Computed values

Formula & Space group & Case & Method & Result & experiment \\
\hline
N2PTl & Fd-3m, No. 227 & - & r2SCAN meta-GGA & wavenumber of the lowest-lying optical phonon at the Brillouin zone centre (negative if imaginary) -180.7 cm^-1 & - \\
B4Ni5RhSc2 & Cmmm, No. 65 & - & DFT (PBEsol) & heat of formation -0.57 eV/atom & - \\
Ti2Ag & I4/mmm & +2% uniaxial strain along [100] & HSE06 hybrid DFT & wavenumber of the lowest-lying optical phonon at the Brillouin zone centre (negative if imaginary) 132.8 cm^-1 & - \\
AlMn & Pm-3m, No. 221 & +2% biaxial strain in the (111) plane, other dimensions held & DFT (PBEsol) & wavenumber of the lowest-lying optical phonon at the Brillouin zone centre (negative if imaginary) 317.0 cm^-1 & - \\
super-Cmcm InSb & - & +2.4% uniaxial strain along [001], other dimensions held & r²SCAN-L & electronic DOS in a window of about ±0.4 eV centered on the Fermi energy 0.414 states/eV per atom; σ_uniaxial (tensile > 0) 0.733 GPa & - \\
zinc-blende SZn & - & +2% biaxial strain in the (110) plane & PET-MAD-S 1.6 (machine-learned potential) & V/N 20.1 Å3/atom & unstrained SZn (F-43m): volume 20.51 Å³/atom (diffraction) \\
AlB4Mo & Immm, No. 71 & - & DFT (PBEsol) & a 2.970 Å; b 5.145 Å; unit-cell parameter c 6.659 Å; theoretical density 5.425 g/cm3; mean distance to the closest neighbouring atom 1.915 Å & - \\
MgRh3V2 & P4/mmm, No. 123 & - & rSCAN & electronic DOS in a window of about ±0.2 eV centered on the Fermi energy 0.763 states/eV per atom; spin polarization P close to the Fermi level 20.58 %; largest local spin magnetic moment μ_spin 1.023 Bohr magnetons & - \\